Calculated properties

Crystal; Symmetry; System; Functional; Remark; Result; experiment
KLiLa5MoTc4O18; P1; (114) surface; r²SCAN; may be polar; surface formation energy 1.3 J/m2; -
U3N5; C2/c; -; r²SCAN; -; enthalpy of formation -1.7 eV/atom; -
InFeO3; R32; transition: Néel; HSE06 fit to orders; -; θCW (HSE06, fit to magnetic configurations) -371 K; -
TlNaBr4; P212121; (201) surface; r2SCAN+rVV10; perhaps lowered by a distortion; surface formation energy 0.2 J/m2; -
Pt5Se4; P21/c; -; the learned potential PET-MAD, at its own relaxed structure and not DFT's; -; "volume after relaxation with a machine learning potential 19.49 Å3/atom; E_f (MLIP energies, MLIP-relaxed geometries) -0.105 eV/atom; ML-potential decomposition energy (negative if stable, all structures relaxed with the same potential) 268 meV atom⁻¹"; volume = 18.35 Å³/atom (diffraction), formation enthalpy = -265.4 kJ/mol (298 K)
MoZrBa2O6; I4/mmm; bands: r2scan, kelvin: 600; r2SCAN+DMFT on the frontier bands at 600 K, paramagnetic; -; long-lived local moment from DMFT on the frontier bands 2 μB; -
AmPuTh8La5; P3m1; -; r²SCAN; -; magnetic moment per atom 0.0 μB per atom; -
Cu5Se3; P-3m1; -; r2SCAN+rVV10; -; magnetic moment per atom 0.0 μB per atom; -